Computed values

| Formula | Space group | System | Functional | Remark | Result | experiment |
|---|---|---|---|---|---|---|
| TiNbPtAl3 | Amm2 | - | HSE | - | density of states within about 0.2 eV of the Fermi energy 0.404 states/eV per atom; G_VRH 86.10 GPa; E_VRH 218.4 GPa; νH 0.268; longitudinal sound velocity vl (polycrystalline) 6.050 km s⁻¹; polycrystalline transverse sound velocity 3.404 km s⁻¹ | - |
| cesium iridium telluride (CsIrTe2) | R-3m | ε_[0001] = +1.5%, uniaxial | GGA-PBEsol | - | lowest q = 0 optical phonon frequency ν_opt (minus sign if imaginary) 49.31 cm^-1 | - |
| NaLuAs2O6 | R3 | - | GGA-PBEsol | - | conduction-band effective mass 0.84 m₀ | - |
| MgYScCo2 | I-4m2 | - | r²SCAN | - | lowest q = 0 optical phonon frequency ν_opt (minus sign if imaginary) 103.7 cm^-1 | - |
| Cu2CdSiSe2Te2 | C2 | - | HSE | - | calculated band gap 1.4 eV | - |
| spinel cadmium indate | - | +1% [001] uniaxial strain, lateral dimensions fixed | r2SCAN+D4 | - | calculated band gap 1.5 eV | - |
| V4I5Br3 | Cm | - | LDA | not the ground state; doubtful: it includes the strain energy of another functional's geometry | formation energy from the elements -0.9 eV atom⁻¹ | - |
| YRhNi2 | C2/m | - | r2SCAN+rVV10 | - | magnetization M 0.3 μ_B/atom | - |
| alpha-magnesium hydride | P42/mnm | under 3 GPa pressure | LDA | - | volume 9 Å^3/atom | MgH2 (P42/mnm) at ambient pressure: volume = 10.27 Å³/atom (diffraction) |
| 3R-niobium disulfide | R3m | -0.5% isotropic strain within the (0001) plane | optB88-vdW | - | lowest q = 0 optical phonon frequency ν_opt (minus sign if imaginary) 208.8 cm^-1 | - |
| SrCa2SSe2 | Immm | -1.2% biaxial strain in the (001) plane | LDA | - | lowest q = 0 optical phonon frequency ν_opt (minus sign if imaginary) 109.4 cm^-1 | - |
| calcium hexafluorosilicate | R-3 | - | r2SCAN+D3(BJ)-ATM | without LO-TO splitting | highest optical phonon frequency at Γ 720 cm^-1 | - |
| Ga2FeAsS3 | Cm | - | MGGAC | not the ground state | magnetization M 0.7 μ_B/atom | - |
| magnesium cadmium zinc oxide (Mg2CdZn2O5) | R3m | - | MACE-MPA-0 (machine-learned potential) | - | bulk modulus K 108 GPa | - |
| yttrium silver zinc silicide (Y3AgZn3Si2) | P-62m | - | PET-OMat-S (machine-learned potential) | - | formation energy from the elements -0.6 eV atom⁻¹ | - |
| La2AsBi | R-3m | - | optB88-vdW | - | density of states within about 0.2 eV of the Fermi energy 0.161 states/eV per atom; average electron speed at the Fermi level 4.504 10⁵ m/s | - |
| NbCo3Al2 | P4/mmm | at 5 GPa | SevenNet-0 (machine-learned potential) | - | volume 12 Å^3/atom | - |
| TaMoCo2 | Pmmm | - | MS2 | - | calculated band gap 0.0 eV | - |
| mercury zinc selenide (HgZnSe2) | Pmc21 | - | LDA | doubtful: it includes the strain energy of another functional's geometry | formation energy from the elements -0.4 eV atom⁻¹ | - |
| WMo2STe2Se3 | Cm | - | r2SCAN+rVV10 | - | mean separation ⟨d⟩ between selenium and its 3 closest neighbors 2.532 Å; mean separation ⟨d⟩ between tellurium and its 3 closest neighbors 2.712 Å | - |
| scandium indium aluminum nitride (ScInAl2N4) | P-4m2 | -2.4% isotropic strain within the (100) plane | GGA-PBEsol | - | strain energy 15.10 meV per atom; mean biaxial stress (tension positive) -7.906 GPa | - |
| beryllium mercury zinc telluride (BeHgZnTe3) | Imm2 | - | HSE | - | calculated band gap 1.6 eV | - |
| tantalum niobium vanadium sulfide (Ta2NbVS8) | Pmm2 | - | HSE06+D3(BJ) | doubtful: the cell isn't fully relaxed | magnetization M 0.3 μ_B/atom | - |
| strontium palladium arsenide (SrPd2As2) | I4/mmm | - | PBEsol+SOC | - | density of states within about 0.2 eV of the Fermi energy 0.394 states/eV per atom | - |
| strontium gallium germanide (SrGa2Ge2) | P-3m1 | - | SG4 | - | formation energy from the elements -0.3 eV atom⁻¹ | - |
| magnesium aluminum titanium oxide (MgAl2TiO6) | R3 | ε_[0001] = -1.2%, uniaxial | GGA-PBEsol | without LO-TO splitting | highest optical phonon frequency at Γ 713 cm^-1 | - |
| In4P3Sb | Amm2 | - | r2SCAN+D4 | - | formation energy from the elements -0.3 eV atom⁻¹ | - |
| barium yttrium oxide (Ba2Y2O5) | C2/m | - | optB86b-vdW | - | mh* (harmonic average over directions) 1.371 m₀ | - |
| Hg5S4Se | Cm | - | Stillinger-Weber (force field) | without LO-TO splitting | highest optical phonon frequency at Γ 347 cm^-1 | - |
| iridium pernitride | P21/c | ε_[100] = +0.75%, uniaxial | HSE | - | calculated band gap 1.2 eV | - |
| WRu3Co2 intermetallic | P-6m2 | - | LDA | - | magnetization M 0.4 μ_B/atom | - |
| strontium zinc oxide | R-3m | - | r²SCAN | - | formation energy from the elements -2.1 eV atom⁻¹ | - |